compound & space group & system & theory & calculated band gap E$_{g}$ [eV] & experiment \\
\hline
AgTlI2 & I4/mcm & - & HSE06 & 2.2 & - \\
Cs3Ag3As2 & R-3m & - & LDA & 1.3 & - \\
Br$_{3}$IK$_{2}$ & #12 & - & HSE06 & 3.1 & - \\
Bi2SSe2 & Pnma & - & HSE06 & 1.6 & - \\
gallium orthotantalate & #12 & - & HSE06 & 5.4 & GaTaO4 (P2/c): band gap = 4.61 eV (powder, diffuse reflectance) \\
AuBiInNi$_{3}$ & #156 & (11$\bar{2}$0)-oriented surface, 8.8 Å thick layer & r2SCAN+rVV10 & 0.0 & - \\
Al$_{4}$Ge$_{2}$RhY$_{2}$ & #139 & - & HISS & 0.0 & - \\
Al$_{2}$GeRu$_{3}$ & #10 & - & PBEsol & 0.0 & - \\
wurtzite aluminium arsenide & - & (11$\bar{2}$0)-oriented surface, 14.0 Å thick layer & rSCAN & 1.8 & bulk AlAs (F-43m): band gap = 2.2 eV (298 K) \\
AsF$_{5}$KORb & #44 & - & HSE06 & 5.5 & - \\
BaSiSe3 & C2/m & (001) surface, 21.3 Å film & HSEsol & 3.1 & - \\
BNb$_{2}$Ru$_{6}$ & #225 & (111)-oriented surface, 13.6 Å thick layer & HSE06 & 0.0 & - \\